First-principles data

We ran r²SCAN+D3(BJ) on an isolated sheet of Pt$_3$TeS$_2$Se$_3$ [Cm, #8] (1-layer slab) (remark: doubtful) and found that its ionization potential is 5.61 eV. When the Co$_5$TaTi$_4$(101) surface [P4/mmm, #123] (t$_{film}$ = 11.4 Å) is calculated with r²SCAN, the mean distance to the nearest neighbour is 2.521 Å, the distance between the film's outermost nuclei is 10.82 Å and the shortest distance between two atoms is 2.429 Å. When Sn$_{Te}$ (site 1 of 5) in In$_2$Te$_5$(I) (x_Sn = 10%) is calculated with rVV10, the calculated gap between filled and empty levels is 0.000 eV. When CaF$_2$ [P4$_2$/mnm, #136] is calculated with HSE06+BSE, the refractive index at 589 nm with excitons is 1.462. Experimentally, CaF2 (fluorspar, Fm-3m) has a refractive index of 1.434 (at 589 nm). We ran r²SCAN on the In$_6$N$_3$PAs$_2$(10$\bar{1}$0) surface [P31m, #157] (t$_{film}$ = 5.8 Å) and found that its mean distance to the nearest neighbour is 2.234 Å, its distance between the film's outermost nuclei is 4.858 Å and its shortest distance between two atoms is 2.071 Å. When the (100) surface of Ba2Cu4Zn5 [C2/m] (15.3 Å film) is calculated with HSE06 (remark: doubtful: it includes the strain energy of another functional's geometry), the surface energy is 0.88 J/m². We ran HSEsol on a (101)-oriented film of GaNi$_2$Hf$_2$ (~12 Å thick, indexed on the ordered crystal's axes, outermost Ni replaced by Co) and found that its work function is 3.61 eV. We ran r²SCAN on Au$_2$Nb [P6/mmm, #191] and found that its lattice constant a is 4.661 Å and its lattice constant c is 2.743 Å. Experimentally, it has a = 4.63, c = 2.73 Å (diffraction). When CaIn6Ga [P4/mmm] is calculated with r²SCAN, the lattice constant a is 6.818 Å and the lattice constant c is 4.363 Å. We ran r²SCAN on the Ti$_2$ZrC$_3$(110) surface [I4/mmm, #139] (t$_{film}$ = 8.9 Å) and found that its work function is 4.13 eV. When the (101) surface of NbCrN [P4/nmm] (5.5 Å film) is calculated with r²SCAN+rVV10, the surface energy is 3.99 J/m². When Te substituting for Se (site 1 of 2) in a sheet of Pt3S2Se4 (1 in 12) is calculated with PBEsol, the substitution energy is 0.17 eV. When Al$_4$RhEuSiGe [I4/mmm, #139] is calculated with r²SCAN (remark: doubtful: it includes the strain energy of another functional's geometry), the energy of formation is -0.65 eV per atom. When v$_{Y}^{0}$ in Rh$_3$Y$_2$Si [R$\bar{3}$m, #166] (24-atom host supercell, chemical potentials taken from the elemental phases) is calculated with r²SCAN+D3(BJ), the defect formation energy is 2.30 eV. We ran PBEsol+D3(BJ) on ordered In$_{0.5}$Ga$_{0.5}$Se [Pmm2, #25] and found that its calculated smallest direct gap is 0.568 eV. We ran r²SCAN-L on Pb$_{V}$ in V$_2$MgO$_4$ [I4$_1$/amd, #141] (1 in every 8 substituted) (remark: doubtful: it includes the strain energy of another functional's geometry) and found that its substitution energy is 4.92 eV. When ordered ZrSe$_{0.5}$S$_{0.5}$ [Imma, #74] is calculated with SCAN (remark: doubtful: it includes the strain energy of another functional's geometry), the energy of formation is -1.50 eV per atom. We ran r²SCAN+D3(BJ) on Sc substituting for Cu in CuC2N3 [Cmcm] (1 in 6) and found that its calculated widest gap near the Fermi level is 0.997 eV. When InAl3P2Sb2 [P3m1] is calculated with PBEsol, the volume is 25.9 Å³ per atom. We ran HSE06 on the HfCu$_2$Se$_2$Te(110) surface [C2/m, #12] (t$_{film}$ = 11.5 Å) and found that its mean distance to the nearest neighbour is 2.454 Å, its distance between the film's outermost nuclei is 12.01 Å and its shortest distance between two atoms is 2.362 Å. When v$_{As}^{0}$ (next to 4 As, 4 Nb and 1 Ti) in NbTiSi$_2$As$_2$ [P4mm, #99] (calculated in a cell of 24 atoms) is calculated with PBEsol+SOC, the density of states within about 0.4 eV of the Fermi level is 0.407 states/eV per atom. When the SnTa$_2$O$_6$(010) surface [C2/m, #12] (t$_{film}$ = 3.8 Å) is calculated with r²SCAN, the surface energy is 0.60 J/m². We ran PBEsol+SOC on Ta$_{Mg}$ in spinel VMg$_2$O$_4$ (1 in every 8 substituted) and found that its density of states within about 0.4 eV of the Fermi level is 0.355 states/eV per atom, its net spin moment of the cell is 6.992 μB, its largest spin moment on one atom is 1.635 μB and its largest orbital moment on one atom, in size is 0.080 μB. We ran HISS on the PdSbF$_6$(001) surface [Fm$\bar{3}$m, #225] (t$_{film}$ = 4.2 Å) and found that its density of states within about 0.2 eV of the Fermi level is 0.379 states/eV per atom. When Hf$_{Zr}$ in PdZrSi [Pnma, #62] (1 in every 8 substituted) is calculated with PBEsol, the calculated gap between filled and empty levels is 0.000 eV. When Fe2P2O7 [P21/c] is calculated with PBEsol, the net moment is 0.73 μB per atom. When Ru$_{As}^{0}$ in RuAsP [P2/m, #10] (24-atom host supercell, chemical potentials taken from the elemental phases) is calculated with HSE06 (remark: doubtful: it includes the strain energy of another functional's geometry), the defect formation energy is 3.97 eV. We ran r²SCAN on Ge substituting for Nb in A15 Nb3Pt [Pm-3n] (1 in 24) and found that its density of states within about 0.4 eV of the Fermi level is 0.917 states/eV per atom. We ran PBEsol on Al$_{i}^{0}$ in Al$_3$Ga$_2$BAs$_6$ [Cm, #8] (72-atom host supercell, chemical potentials taken from the elemental phases) and found that its defect formation energy is 1.38 eV. We ran HSE06 on a (110)-oriented film of CV$_2$ (~7 Å thick) and found that its work function is 2.86 eV. We ran r²SCAN+rVV10 on ScBi3Se4TeS [Cm] and found that its energy of formation is -0.74 eV per atom. We ran HISS on Hf2TiN2O3 [Amm2] and found that its calculated widest gap near the Fermi level is 3.879 eV and its calculated gap between filled and empty levels is 3.879 eV.